When the (001) surface of CaMgGe in Pnma (8.3 Å film) is calculated with PET-OMat-S+D3(BJ) (machine-learned potential), the surface energy is 1.06 J/m².
We ran GGA-PBEsol on the neutral point defect Al(Se) in AlSeO4F in P-1, No. 2 (28-atom cell, chemical potentials of the pure elements) and found that its formation energy is 0.10 eV.
When the (110) Co2TiSi surface in Fm-3m, No. 225 (4.0-Å-thick slab) is calculated with PBEsol+SOC, the density of states within about 0.2 eV of the Fermi level is 0.870 states/eV per atom and the largest spin moment on one atom is 0.001 μB.
We ran MACE-MPA-0 (machine-learned potential) on the neutral point defect V(Ba) in SrBaSi in F-43m, No. 216 (24-atom cell, chemical potentials of the pure elements) and found that its formation energy is 1.80 eV.
We ran r²SCAN on orthorhombic SnPd and found that its volume is 19.5 Å³ per atom. Experiment gives SnPd (Pnma) a volume of 18.74 Å³/atom (diffraction).
When a (010) surface slab of AuHfN (~10 Å thick, indexed on the ordered crystal's axes, outermost Au replaced by Cu) is calculated with TM, the theoretical band gap is 0.00 eV.
When CdPb2SeTe2 in C2/m, No. 12 is calculated with TM, the hole mass (harmonic mean over directions) is 0.259 m_e.
We ran GGA-PBEsol on PdTa2 in P4/nmm, No. 129 (remark: without LO-TO splitting) and found that its highest zone-center phonon is 191 cm⁻¹.
We ran r2SCAN+SOC on the (110) Mo3Nb2Ti surface in P4/mmm, No. 123 (9.0-Å-thick slab) and found that its density of states within about 0.2 eV of the Fermi level is 0.988 states/eV per atom.
We ran r²SCAN on a (101) film of LaY2Sc2 (about 12 Å thick (on the ordered crystal's own axes), with Lu for the outermost Sc) and found that its work function is 3.00 eV.
When the neutral point defect Mo(Ta) (next to 2 Mo, 2 Ta and 4 W) in Mo2W3Ta3 in Amm2, No. 38 (periodic cell with 32 atoms) is calculated with r2SCAN+SOC, the density of states within about 0.4 eV of the Fermi level is 0.512 states/eV per atom.
We ran r²SCAN on ordered Si0.5Ge0.3Sn0.2 in Cm, No. 8 and found that its lattice constant a is 13.44 Å, its lattice constant b is 4.040 Å, its lattice constant c is 9.936 Å, its density is 4.215 g/cm³, its mean distance to the nearest neighbour is 2.423 Å and its β of the conventional cell is 119.5 °.
When the (110) surface of VWGeSi3 in P4mm (11.3 Å film) is calculated with r²SCAN, the density of states within about 0.2 eV of the Fermi level is 0.573 states/eV per atom.
When a (10-10) surface slab of InRh2Ba (~12 Å thick, indexed on the ordered crystal's axes, outermost Rh replaced by Co) is calculated with HSE12 (remark: doubtful), the work function is 3.00 eV.
We ran HSE on the (010) WZnCd2O6 surface in P21/c, No. 14 (8.2-Å-thick slab) and found that its mean distance to the nearest neighbour is 1.941 Å, its distance between the film's outermost nuclei is 7.718 Å and its shortest distance between two atoms is 1.794 Å.
When the (10-10) AgScSe2 surface in P-3m1, No. 164 (10.0-Å-thick slab) is calculated with GGA-PBEsol, the electron affinity is 4.65 eV.